DD-RSH-CAM run on PbMnF6 [R-3] finished: net magnetization = 0.38 Bohr magnetons per atom
DFT (LDA) run on Ag2GeS3 [Cmc21] finished: calculated bandgap = 0.39 eV; vs experimental value: band gap 1.98 eV (optical absorption edge)